{"compound": "ThOSe", "space_group": "P4/nmm", "system": "Nb on Th's site, in the growth that favours it most", "method": "r2SCAN with HSE06 band edges", "charge-state +1 formation energy (EF at the VB maximum) [eV]": 1.74, "charge-state 0 formation energy (EF at the VB maximum) [eV]": 2.24, "charge-state -1 formation energy (EF at the VB maximum) [eV]": 3.57, "charge-state -2 formation energy (EF at the VB maximum) [eV]": 5.77}
{"compound": "erbium aluminum garnet (Er3Al5O12)", "space_group": "Ia-3d", "system": "for T = 600 K", "method": "DFT (r2SCAN)", "cutoff frequency for 50% of the phonon heat transport [1/cm]": 55, "cutoff frequency for 90% of the phonon heat transport [1/cm]": 209}
{"compound": "bilayer with PbI2 on top of phosphorene", "method": "HSE06 with a spin-orbit shift", "calculated band gap Eg of phosphorene [eV]": 1.554, "calculated band gap Eg of PbI2 [eV]": 2.450}
{"compound": "Co2Ni5Ir2", "space_group": "P-1", "system": "193Ir Mössbauer spectrum", "method": "DFT (r2SCAN)", "Ir Mössbauer ΔEQ [mm/s]": 0.27, "electric field gradient (EFG) Vzz at iridium nuclei [×10²¹ V/m²]": 1.71, "asymmetry parameter of the electric field gradient at Ir": 0.32}
{"compound": "PdRuF6", "space_group": "R-3", "method": "DFT (r2SCAN)", "single-axis rms displacement u_rms (Pd, 298 K) [angstrom]": 0.093, "single-axis rms displacement u_rms (Ru, 298 K) [angstrom]": 0.086, "single-axis rms displacement u_rms (F, 298 K) [angstrom]": 0.122}
{"compound": "BaRhZn", "space_group": "P4/nmm", "method": "DFT (r2SCAN)", "electric field gradient (EFG) Vzz at zinc nuclei [×10²¹ V/m²]": 5.48, "abs(CQ) for Zn [MHz]": 16.2, "maximum zinc nuclear quadrupole resonance (NQR) frequency [MHz]": 4.85}
{"compound": "GeAsSe (001) (Pnna)/SiO2 (110) (I-42d) junction", "method": "r2SCAN+rVV10 with HSE06 band edges", "valence band step from SiO2 to GeAsSe [eV]": 3.82, "conduction band step from SiO2 to GeAsSe [eV]": -1.80}
{"compound": "Cs3CePu2Se6", "space_group": "C2/m", "method": "r2SCAN+rVV10", "number of 5f electrons per plutonium atom in filled states": 5.3, "mean energy of the filled plutonium 5f states measured from the valence band edge [eV]": -1.10, "number of 4p electrons per selenium atom in filled states": 4.7, "mean energy of the filled selenium 4p states measured from the valence band edge [eV]": -2.70}
{"compound": "Ti2CuSb3", "space_group": "P-4m2", "method": "DFT (r2SCAN)", "Curie–Weiss temperature [K]": 27}
{"compound": "Pt (111) on top of Mo2C (101)", "method": "r2SCAN+rVV10", "remark": "this method failed its lab check", "work of separation [J/m^2]": 4.05}
{"compound": "Zn0.5Cu0.5WO4", "space_group": "P2/c", "system": "random alloy", "method": "DFT (r2SCAN)", "remark": "The cell didn't keep the structure that is given, since it was strained by 5%, so its values are those of a distorted form", "enthalpy of mixing [meV/atom]": 5.6, "interaction parameter of mixing Ω_mix [eV per shared site]": 0.135, "spin magnetisation per atom [μ_B/atom]": 0.00, "relative excess volume V^E/V_Vegard [%]": 0.1}
{"compound": "Cr3RuRh2", "space_group": "P4/mmm", "method": "DFT (r2SCAN)", "AU": 2.2}
{"compound": "Ba2ZnSb2 (010) (Ibam)/Sc2O3 (100) (Ia-3)", "method": "r2SCAN+rVV10", "dipole-induced potential shift at the interface [eV]": 0.90}
{"compound": "chalcopyrite AgInSe2", "space_group": "I-42d", "expt.": "band gap = 1.24 eV (chalcopyrite, direct)", "method": "MS2", "calculated Eg [eV]": 0.22}
{"compound": "KBS2O8", "space_group": "P4/ncc", "system": "for T = 600 K", "method": "DFT (r2SCAN)", "heat-capacity-weighted anharmonic phonon linewidth as a percentage of frequency": 3.6}
{"compound": "Tl2Cr3S6", "space_group": "C2/m", "method": "r2SCAN + spin-orbit coupling", "μ_orb of Tl (spins ∥ b) [μ_B]": 0.004}
{"compound": "amorphous LaAlO3", "system": "Se on Al's site, mean over sites, Fermi level at the valence band's top, against trigonal Se and fcc Al", "method": "DFT (r2SCAN)", "remark": "the same calculation in HSE06 failed its lab check; a learned potential made the glass", "defect formation energy E_f in the +3 charge state [eV]": 4.70, "defect formation energy E_f in the +2 charge state [eV]": 5.27, "defect formation energy E_f in the +1 charge state [eV]": 5.31, "defect formation energy E_f in the 0 charge state [eV]": 7.71}
{"compound": "PbSe (110) (Fm-3m)/Ga2AsP (112) (P-4m2) [zincblende (110)] junction", "method": "r2SCAN+rVV10 with HSE06 band edges", "remark": "this method missed its lab check", "valence band step from Ga2AsP to PbSe [eV]": 0.20, "conduction band step from Ga2AsP to PbSe [eV]": -1.41}
{"compound": "orthorhombic LuFeO3", "space_group": "Pnma", "method": "r2SCAN + spin-orbit coupling", "local orbital moment on Fe for spin quantisation along the c axis [μ_B]": 0.017, "mL(Fe) with spins along the a direction [μ_B]": 0.016}
{"compound": "Sr2AuAl7", "space_group": "P-4m2", "method": "DFT (r2SCAN)", "electric field gradient (EFG) Vzz at gold nuclei [×10²¹ V/m²]": -13.3, "asymmetry parameter of the electric field gradient at Au": 0.00}
{"compound": "Ca5SbP2", "space_group": "I4/mcm", "method": "r2SCAN+rVV10", "energy separation to the next valence band of the same spin [eV]": 0.06}
{"compound": "Y3IrAgAuIn3", "space_group": "P-6", "system": "193Ir Mössbauer spectrum", "method": "DFT (r2SCAN)", "Ir Mössbauer ΔEQ [mm/s]": 6.70, "electric field gradient (EFG) Vzz at iridium nuclei [×10²¹ V/m²]": 43.5, "asymmetry parameter of the electric field gradient at Ir": 0.00}
{"compound": "P4/nmm PbClF(001) on P63/m AcBr3(10-11)", "method": "r2SCAN+rVV10 with HSE06 band edges", "remark": "this method missed its lab check", "conduction band step from AcBr3 to PbClF [eV]": -1.46}
{"compound": "Sr6MgPd", "space_group": "Amm2", "method": "DFT (r2SCAN)", "electric field gradient (EFG) Vzz at magnesium nuclei [×10²¹ V/m²]": 1.53, "asymmetry parameter of the electric field gradient at Mg": 0.52, "abs(CQ) for Mg [MHz]": 7.36, "maximum magnesium nuclear quadrupole resonance (NQR) frequency [MHz]": 2.11, "electric field gradient (EFG) Vzz at palladium nuclei [×10²¹ V/m²]": 4.81, "asymmetry parameter of the electric field gradient at Pd": 0.06}
{"compound": "VIrSi", "space_group": "P-6m2", "method": "DFT (r2SCAN)", "abs(CQ) for Ir [MHz]": 262, "maximum iridium nuclear quadrupole resonance (NQR) frequency [MHz]": 131}
{"compound": "La2YAu2", "space_group": "P4/mbm", "method": "DFT (r2SCAN)", "electric field gradient (EFG) Vzz at gold nuclei [×10²¹ V/m²]": 31.8, "asymmetry parameter of the electric field gradient at Au": 0.62, "abs(CQ) for Au [MHz]": 421, "maximum gold nuclear quadrupole resonance (NQR) frequency [MHz]": 223}
{"compound": "TlRuO4Cl", "space_group": "C2/m", "method": "r2SCAN+rVV10 shifted to the HSE06 gap", "direct absorption coefficient at 589 nm [per μm]": 15}
{"compound": "Er", "space_group": "P63/mmc", "expt.": "volume = 30.50 Å³/atom (43 K, diffraction)", "method": "r2SCAN+D4", "cell volume per atom [Å³ per atom]": 30.9}
{"compound": "Ba2ZnN2", "space_group": "I4/mmm", "system": "H_i, growth conditions giving the lowest defect formation energy", "method": "r2SCAN with HSE06 band edges", "E_form (EF at midgap) [eV]": 0.14}
{"compound": "NiPd2Pt6", "space_group": "C2/m", "method": "r2SCAN + spin-orbit coupling", "magnetocrystalline anisotropy constant [MJ/m³]": 0.070, "magnetic anisotropy ΔE [meV per magnetic atom]": 0.058}
{"compound": "Fe3Zn", "space_group": "P2/m", "method": "r2SCAN + spin-orbit coupling", "local orbital moment on Zn with [0.09 0 1] as the spin quantisation axis [μ_B]": -0.002, "μ_orb of Zn (spins ∥ b) [μ_B]": -0.002}
{"compound": "V2CrMn", "space_group": "P4/mmm", "method": "DFT (r2SCAN)", "T_Curie [K]": 1990, "mean-field ordering temperature [K]": 2830, "Curie–Weiss temperature [K]": -6300, "spin-wave bandwidth [meV]": 891, "spin wave stiffness D [meV Å²]": 7510, "exchange stiffness A [pJ/m]": 39}